## ScPt2Ga in Fm-3m
r²SCAN results
remark: without LO-TO splitting
highest-frequency Γ mode without LO–TO splitting: 246 cm-1

## pyrite-type iron ditelluride
GGA-PBEsol results
remark: without LO-TO splitting
highest-frequency Γ mode without LO–TO splitting: 262 cm-1

## Al1 Rh1 Ru1 W1 in P4mm, no. 99
GGA-PBEsol results
remark: without LO-TO splitting
highest-frequency Γ mode without LO–TO splitting: 335 cm-1

## Mo3Ni in Pm-3m
DFT-LDA results
remark: without LO-TO splitting
highest-frequency Γ mode without LO–TO splitting: 275 cm-1

## beryllium (Be) in P6₃/mmc, no. 194, at a pressure of 10 GPa
r²SCAN results
remark: without LO-TO splitting
highest-frequency Γ mode without LO–TO splitting: 774 cm-1

## Ag1 Ni2 Si1 in Fm3̄m, no. 225
PET-OMat-S (machine-learned potential) results
remark: without LO-TO splitting
highest-frequency Γ mode without LO–TO splitting: 236 cm-1

## 2H-AgGaO2 in P63/mmc
GGA-PBEsol results
remark: without LO-TO splitting
highest-frequency Γ mode without LO–TO splitting: 684 cm-1
measured: AgGaO2 (3-layer polytype, R-3m): highest zone-centre phonon 674 cm⁻¹ (powder, Raman)

## LuIn3 in Pm-3m
GGA-PBEsol results
remark: without LO-TO splitting
highest-frequency Γ mode without LO–TO splitting: 143 cm-1

## alpha-ThSi2-type lanthanum disilicide in I4₁/amd, no. 141, in the SrSi₂ lattice
PET-OMAD-S (machine-learned potential) results
remark: without LO-TO splitting
highest-frequency Γ mode without LO–TO splitting: 398 cm-1

## hcp Re in P63/mmc, +1.5% biaxial strain in the (10-10) plane
GGA-PBEsol results
remark: without LO-TO splitting
highest-frequency Γ mode without LO–TO splitting: 120 cm-1

## lonsdaleite silicon, applied [11̄00]–[112̄0] shear of +2.25%
PET-MAD-S 1.6 (machine-learned potential) results
remark: without LO-TO splitting
highest-frequency Γ mode without LO–TO splitting: 508 cm-1
measured: unstrained Si (4-layer polytype, P63/mmc): highest zone-centre phonon 516 cm⁻¹ (powder, Raman at room temperature)

## yttrium tantalate (YTaO₄) in I4̄m2, no. 119
MACE-MPA-0 (machine-learned potential) results
remark: without LO-TO splitting
highest-frequency Γ mode without LO–TO splitting: 671 cm-1
measured: YTaO4 (C2/c): highest zone-centre phonon 825 cm⁻¹ (powder, Raman at room temperature)

## C2 Hf2 N1 Zr1 in P3̄m1, no. 164
PET-OMAD-S (machine-learned potential) results
remark: without LO-TO splitting
highest-frequency Γ mode without LO–TO splitting: 644 cm-1

## B2 IrGa
GGA-PBEsol results
remark: without LO-TO splitting
highest-frequency Γ mode without LO–TO splitting: 179 cm-1

## Cu2 Se2 Tl1 in I4/mmm, no. 139
PET-OMAD-S (machine-learned potential) results
remark: without LO-TO splitting
highest-frequency Γ mode without LO–TO splitting: 195 cm-1

## C3 Nb1 W2 in P6̄m2, no. 187
r²SCAN results
remark: without LO-TO splitting
highest-frequency Γ mode without LO–TO splitting: 714 cm-1